HSE06 run on orthorhombic BiMnO3 finished: calculated minimum direct energy gap = 2.87 eV, density = 8.53 g/cm^3 [experiment: BiMnO3 (monoclinic distorted perovskite, C2/c): band gap = 0.9 eV (powder, soft X-ray emission and absorption); BiMnO3 (perovskite): density = 8.43 g/cm³ (from unit-cell volume)]
r2SCAN run on intermetallic SmCu2In [Fm-3m] finished: formation energy from the elements = -0.36 eV atom⁻¹
rev-vdW-DF2 run on CsGeI3 [R3m] finished: density = 4.61 g/cm^3, E_compound − E_competing phases = 8 meV atom⁻¹
r2SCAN run on bismuth manganese tantalum oxide BiMnTaO6 [P312] finished: density = 7.93 g/cm^3, E_compound − E_competing phases = 22 meV atom⁻¹, cohesive energy (E_coh) = 5.65 eV atom⁻¹
PBE run on CrNb3N3 [Pm-3m] finished: volume per atom = 11.6 Å3/atom
r2SCAN run on B2 RuV finished: density = 9.38 g/cm^3, E_compound − E_competing phases = 17 meV atom⁻¹, cohesive energy (E_coh) = 5.80 eV atom⁻¹, density of states at the Fermi energy = 0.97 per eV per atom
r2SCAN run on SrNi2 [Fd-3m] finished: density = 6.85 g/cm^3, cohesive energy (E_coh) = 3.60 eV atom⁻¹, density of states at the Fermi energy = 0.83 per eV per atom
r2SCAN run on La2RhAs2 [P63/mmc] finished: density = 7.03 g/cm^3, E_compound − E_competing phases = 48 meV atom⁻¹, cohesive energy (E_coh) = 5.27 eV atom⁻¹, density of states at the Fermi energy = 0.68 per eV per atom
r2SCAN run on K2HfBr6 [P21/c] finished: magnetization M = 0.00 μ_B/atom
r2SCAN run on intermetallic LaPt2Be [P6_222] finished: volume per atom = 18.6 Å3/atom
r2SCAN+U run on cesium rubidium iron fluoride Cs4Rb3Fe2F11 [I4/mmm] finished: formation energy from the elements = -2.84 eV atom⁻¹
r2SCAN+rVV10 run on ThCr2Si2-type Co2Se2Tl [I4/mmm] finished: calculated bandgap = 0.00 eV